Calculated properties

KYRuH6 (F-43m) by PBE0 (remark: without LO-TO splitting) => ω_max(Γ) 1823 cm⁻¹
wolframite-type zinc tungstate by rev-vdW-DF2 => calculated direct gap Eg,dir 2.833 eV
ε1-Cu3Ge (Pmmn), -1.5% biaxial strain in the (001) plane by PET-OMat-S (machine-learned potential) (remark: without LO-TO splitting) => ω_max(Γ) 250 cm⁻¹
Ti3Ga5 (Pmmm, no. 47) by BLYP => electronic DOS in a window of about ±0.2 eV centered on the Fermi energy 0.584 states/eV per atom
Li3VO4 (lithium orthovanadate) (I-42m, no. 121) by r²SCAN+D3(BJ) => orientationally averaged electronic relative permittivity εr,∞ 3.083, directionally averaged long-wavelength refractive index 1.756, double refraction (ne − no) -0.002
TaWSe3Te (P3m1, no. 156), biaxially strained by -1.5% in the (0001) plane by r²SCAN+rVV10 (remark: without LO-TO splitting) => ω_max(Γ) 299 cm⁻¹
TiTa2Si6 (C222) by HSE06 => electronic DOS in a window of about ±0.2 eV centered on the Fermi energy 0.191 states/eV per atom
InAl3Sb2As2 (R3m, no. 160), fixed InGa3Sb2As2 cell by r2SCAN => mean NN distance 2.532 Å, average nearest-neighbor distance at the 4-coordinate Al site 2.586 Å
ZnCdC2N4 (R-3m), 1 + 1 superlattice by HSE06 => calculated Eg 3.52 eV
Ti3Mo2 (R-3m), -1% biaxial strain in the (0001) plane by r2SCAN => length of lattice vector a 4.449 Å, cell length c 14.01 Å, theoretical density 6.958 g/cm³, mean NN distance 2.636 Å, distance from titanium to the closest atom in its first coordination shell 2.649 Å, largest Ti–ligand distance in the first coordination shell 3.199 Å
Cr2WRh9 (P-3m1, no. 164) by PBEsol+DMFT => largest long-lived d-shell local moment in the paramagnetic state 2.215 μB, largest equal-time local magnetic moment of any d shell 2.947 μB
Y3Ni2Au (P4/mmm, no. 123) by PBEsol (remark: without LO-TO splitting) => ω_max(Γ) 180 cm⁻¹
TiPd4 (I4/m) by MACE-MPA-0 (machine-learned potential) => mean atomic volume 15.3 Å3/atom
ZrSe3 (zirconium triselenide) (P21/m, no. 11), biaxially strained by -3% in the (001) plane by rVV10 => mean atomic volume 23.7 Å3/atom; vs experiment: unstrained ZrSe3 (P21/m): volume = 23.89 Å³/atom (diffraction)
CsAlSeS (Ama2, no. 40) by TM => mean atomic volume 34.8 Å3/atom
WMoN (P2/m) by r²SCAN+SOC => formation energy -0.21 eV atom⁻¹
Ta3Pd2 (I4/mmm), -1% biaxial strain in the (001) plane by r²SCAN+SOC => calculated Eg 0.00 eV
InSc3Ag2 (P4/mmm, no. 123) by PET-MAD-S 1.6 (machine-learned potential) => elastic constant C44 49.89 GPa, ν_VRH 0.301, polycrystalline P-wave velocity 4.295 km/s, transverse sound velocity vt of the polycrystalline aggregate 2.291 km/s, θD from the mean sound velocity 277.3 K
RbTaF6 (rubidium hexafluorotantalate) (Fm-3m, no. 225), under uniaxial strain of -1% in the [001] direction by PET-OMat-S (machine-learned potential) => E_strain 0.305 meV atom⁻¹, uniaxial stress (tension positive) -0.383 GPa
Na2TlAsSe4 (I-42m, no. 121) by r2SCAN => mean atomic volume 29.2 Å3/atom
In2Ga2P3Sb (Cmm2, no. 35) by r2SCAN => formation energy -0.31 eV atom⁻¹
La3YO4Br2I2 (I4mm, no. 107) by SevenNet-l3i5+D3(BJ) (machine-learned potential) => formation energy -3.06 eV atom⁻¹
SrMgAgSn2 (I-4m2), -3% uniaxial strain along [001] by r2SCAN (remark: without LO-TO splitting) => ω_max(Γ) 244 cm⁻¹
Ti3N4 (titanium(IV) nitride) (R-3m, no. 166) by AM05 (remark: without LO-TO splitting) => ω_max(Γ) 710 cm⁻¹
W3Pt6CoCu2 (Cmmm) by r2SCAN => calculated Eg 0.00 eV
NaIrS2 (R3m, no. 160) by evGW0@PBEsol => calculated Eg 1.60 eV
Na2ScInI4Br2 (P-1, no. 2) by PBEsol (remark: doubtful) => harmonic mean of the directional hole effective masses 1.185 mₑ
Ta5MoN6 (P-62m, no. 189) by PBEsol => elastic constant C33 829.2 GPa, elastic constant C44 223.8 GPa, ν_VRH 0.227, polycrystalline P-wave velocity 6.943 km/s, transverse sound velocity vt of the polycrystalline aggregate 4.127 km/s, θD from the mean sound velocity 621.1 K
ScGa2AlO6 (C2/m, no. 12) by PBEsol => mean atomic volume 10.1 Å3/atom
La2PtGa3 (Imm2) by r2SCAN => electronic DOS in a window of about ±0.2 eV centered on the Fermi energy 0.679 states/eV per atom
FePtNi2N (P4/mmm, no. 123) by r2SCAN (remark: not the ground state; doubtful) => formation energy -0.14 eV atom⁻¹
NaSbTe2 (R3m, no. 160) by r2SCAN => directionally averaged lattice thermal conductivity κL at 300 K 0.983 W/(m K), phonon thermal conductivity κph in the plane normal to c at 300 K 1.156 W/(m K), c-axis component of the lattice thermal conductivity tensor at 300 K 0.636 W/(m K), lattice thermal conductivity (κxx + κyy + κzz)/3 at 300 K with one isotope per element 0.985 W/(m K); vs experiment: NaSbTe2 (alloy, Fm-3m): thermal conductivity = 0.75 W/(m K) (300 K)